Computed values

Crystal	Symmetry	Case	Theory	Volume per atom [A^3/atom]	measured
InAgTi	F4̄3m	-	r2SCAN	20.8	-
Sr2CdSb2	Cmc21	-0.5% uniaxial strain along [001]	PET-MAD-S 1.6 (machine-learned potential)	33.7	-
Te3SeO8	C2	at 2 GPa	r2SCAN	14.1	Te3SeO8 (P-1) at ambient pressure: volume 14.64 Å³/atom (diffraction)
Ni₂PtSi₄	R3̄m	under 6 GPa pressure	r2SCAN+rVV10	13.1	-
ScSnIO6	P312	-	r2SCAN	14.2	-
Zn2SnSe4	P-42m	-	OFR2	24.9	-
SnNi₂	Fd3̄m	-	HSE06	13.7	-
In₃ZrHf₅Mg₃	P1̄	-	PET-OMAD-S (machine-learned potential)	20.8	-
hcp Au	P63/mmc	started as hcp	GAM	18.9	volume 17.77 Å³/atom (diffraction)
ordered Hf₀.₅Ti₀.₅Nb₄	Cmmm	-	OFR2	17.9	-
AgPd₄Sr	F4̄3m	-	revTPSS	18.0	-
TlKI₂	R3m	-	WC	41.5	-
ordered Ga₀.₇₅Al₀.₂₅P₀.₅As₀.₅	Cm	-	HSE06	21.6	-
ScZrY₂P₂	Immm	(001) plane strained biaxially by -0.8%	PET-OMAD-S (machine-learned potential)	19.9	-
ordered YTe₁.₂₅Se₀.₇₅	Fmm2	-	optPBE-vdW	27.3	-
AlGa₆LaN₈	P4̄2m	-	r2SCAN	12.3	-
vanadium phosphide (VP)	I4₁md	-	PBEsol	12.9	VP (P63/mmc): volume 13.62 Å³/atom (diffraction)
MgVI4	P2/m	-	r2SCAN+D3(BJ)	33.3	-
AuKSe	Pnma	-	r2SCAN+SOC	32.6	AuKSe (Cmcm): volume 29.27 Å³/atom (diffraction)
RuNbAs	F4̄3m	-	rSCAN	17.4	-
NiZnSc₄Mg₄	Cmmm	-	PBEsol	20.3	-
lead diselenide (PbSe₂)	Pa3̄	(111) plane strained biaxially by +1.2%	r2SCAN	31.6	-
VRuTaN₃	P3	-	PET-OMat-S (machine-learned potential)	10.6	-
hafnium lead carbide (Hf₂PbC)	P6₃/mmc	(0001) plane strained biaxially by +1.5%	PBEsol	17.9	-